Simulation summary

At the r2SCAN+rVV10 level, orthorhombic CsYbI3 [No. 62] shows a calculated band gap of 0.9 eV.
According to r2SCAN+rVV10, tetragonal KLaSn2O6 [No. 121] has a net magnetic moment of 0.0 μB per atom.
According to DFT (PBE), orthorhombic Ta8W2Al5 [No. 65] has a formation energy of -0.2 eV per atom.
At the DFT (PBE) level, cubic RbMnCrF6 [No. 216] shows a calculated least direct gap of 1.78 eV.
At the HSE06 hybrid DFT level, tetragonal CaBe2N2 [No. 140] shows a calculated least direct gap of 2.78 eV.
According to r2SCAN meta-GGA, orthorhombic PaB [No. 63] has a formation energy of -0.3 eV per atom.
According to r2SCAN+U, LiCoO2 [I-42d] has a volume of 11 Å³ per atom. In the lab, LiCoO2 (R-3m) shows a volume of 8.04 Å³/atom (298 K, diffraction).
According to r2SCAN+rVV10, trigonal Ag2PbTe2 [No. 164] has a shear modulus of 12.6 GPa and a Young's modulus of 35.1 GPa.
According to DFT (PBE), Ti2NbSn [P42/mmc] has a net magnetic moment of 0.1 μB per atom.
According to r2SCAN meta-GGA, monoclinic MnOF2 [No. 9] has a volume of 10 Å³ per atom.
According to r2SCAN+rVV10, monoclinic OsTcI4Cl2 [No. 12] has a largest atomic moment of 1.73 μB, a magnetisation of 0.00 T and a lead of parallel spins over the best other order of -44 meV per magnetic atom.
At the G0W0 with the Bethe-Salpeter equation (from r2SCAN) level, triclinic KHSeO3 [No. 2] shows an energy of the lowest direct exciton by G0W0 and the Bethe-Salpeter equation of 5.61 eV and a calculated binding energy of the exciton that the optical gap counts of 1.94 eV.
According to HSE06 hybrid DFT, NaMnF4 [I41md] has a calculated band gap of 4.4 eV.
According to r2SCAN meta-GGA, monoclinic LuCu3BeS4 [No. 9] has a volume of 17 Å³ per atom.
According to the RPA on the volume (on PBEsol's orbitals), tetragonal FrSrSb [No. 129] has a volume by the RPA of 47.50 Å³ per atom.
At the r2SCAN meta-GGA level, tetragonal K2Ca2Fe4O9 [No. 123] shows a calculated least direct gap of 1.30 eV.